Crystal & Space group & System & Functional & Remark & Computed energy band gap [eV] & expt. \\
\hline
SiGe & P3m1 & at 3 GPa & GW (G0W0@PBEsol) & - & 0.9 & Si0.5Ge0.5 (alloy, amorphous): optical gap = 1.43 eV (film, hydrogenated a-Si,Ge:H, about 50 at.% Ge, magnetron sputtered, Tauc plot) \\
BiSCl (bismuth sulfochloride) & P2$_{1}$/m & - & SCAN+rVV10 & - & 1.5 & BiSCl (Pnma): band gap = 1.89 eV (experimental value quoted from Springer Materials) \\
SnCdCu$_{2}$S$_{2}$TeSe & P1 & - & DFT (r2SCAN) & doubtful: the gap is so narrow that the bands may be crossed or inverted & 0.1 & - \\
Ru2CuPtO8 & Immm, No. 71 & biaxially strained by -0.5% in the (100) plane & DFT (PBEsol) & - & 0.0 & - \\